Computed values

According to DFT-r2SCAN, MnAl3 (space group I4/mmm) has a cell volume per atom of 14 A^3/atom. At the DFT-r2SCAN level, Na₂Cd₃Cl₈ (space group R-3m, no. 166) shows a cell volume per atom of 26 A^3/atom. At the DFT-r2SCAN level, Li2HfF6 (space group P-31m) shows a cell volume per atom of 11 A^3/atom. As measured, it has a volume of 11.06 Å³/atom (293 K, diffraction). At the DFT-r2SCAN level, ScF3 (space group Pm-3m) shows a cell volume per atom of 16 A^3/atom. In experiments on it, the volume is 16.15 Å³/atom (300 K, diffraction). According to DFT-r2SCAN, La₄PS₃ (space group I4/mmm, no. 139) has a cell volume per atom of 26 A^3/atom. According to DFT-r2SCAN, Tl₂ZrO₃ (space group P2₁/m, no. 11) has a cell volume per atom of 20 A^3/atom. According to DFT-r2SCAN, LiPd₄Zn₈ (space group I4/mmm, no. 139) has a cell volume per atom of 16 A^3/atom. At the DFT-r2SCAN level, Mg₂ZnO₃ (space group Immm, no. 71) shows a cell volume per atom of 9 A^3/atom. At the DFT-r2SCAN level, Y₂CuAl₃ (space group Cm, no. 8) shows a cell volume per atom of 20 A^3/atom. According to DFT-r2SCAN, KBa3N (space group P63/mmc) has a cell volume per atom of 52 A^3/atom. At the revTPSS level, Heusler Fe₂MnGe shows a cell volume per atom of 11 A^3/atom. According to DFT-r2SCAN, CuSn₂Sb₃ (space group P3m1, no. 156) has a cell volume per atom of 28 A^3/atom. At the DFT-r2SCAN level, B1 NbC shows a cell volume per atom of 11 A^3/atom. Experimentally, it has a volume of 11.16 Å³/atom (diffraction). According to DFT-r2SCAN, Li₂Sr₂Sn₃ (space group Cmcm, no. 63) has a cell volume per atom of 28 A^3/atom. At the DFT-r2SCAN level, ZrCuSi₂ (space group P4/nmm, no. 129) shows a cell volume per atom of 15 A^3/atom. According to DFT-r2SCAN, NaCl-type PaN has a cell volume per atom of 15 A^3/atom. At the r2SCAN+rVV10 level, Ba2GeTe2Se2 (space group P21/m) shows a cell volume per atom of 34 A^3/atom. When it is measured, the volume is 33.13 Å³/atom (diffraction). According to DFT-r2SCAN, Cu₁₃Ag₇ (space group P1, no. 1) has a cell volume per atom of 14 A^3/atom. According to DFT-r2SCAN, CrIrO4 (space group Cmmm) has a cell volume per atom of 10 A^3/atom. According to DFT-r2SCAN, CsY₂F₇ (space group Cmmm, no. 65) has a cell volume per atom of 18 A^3/atom. At the DFT-r2SCAN level, Sc5MoN6 (space group C2/m) shows a cell volume per atom of 11 A^3/atom. According to DFT-r2SCAN, Zr₂CuGa₃ (space group Cm, no. 8) has a cell volume per atom of 17 A^3/atom. According to DFT-r2SCAN, Ag₇Sn (space group Fm-3m, no. 225) has a cell volume per atom of 18 A^3/atom. At the DFT-r2SCAN level, PuGaSb2 (space group C2221) shows a cell volume per atom of 26 A^3/atom. At the DFT-r2SCAN level, Tm₂NbCo₂ (space group Immm, no. 71) shows a cell volume per atom of 19 A^3/atom. According to DFT-r2SCAN, Hf4CN2 (space group C2/m) has a cell volume per atom of 14 A^3/atom. According to r2SCAN+rVV10, MgMn2O4 (space group I41/amd) has a cell volume per atom of 11 A^3/atom. In the lab, MgMn2O4 (I41/amd) shows a volume of 10.88 Å³/atom (diffraction). At the r2SCAN+rVV10 level, NbRhSb (space group Pnma, no. 62) shows a cell volume per atom of 18 A^3/atom. According to DFT-r2SCAN, Zr₆ZnTl (space group Pm-3, no. 200) has a cell volume per atom of 22 A^3/atom. At the DFT-r2SCAN level, ZnAlAsSe (space group R3m, no. 160) shows a cell volume per atom of 23 A^3/atom. According to r2SCAN+rVV10, Li₄Hg₃Sb (space group Im-3m, no. 229) has a cell volume per atom of 18 A^3/atom. At the DFT-r2SCAN level, La2Ga6Al (space group Amm2) shows a cell volume per atom of 23 A^3/atom.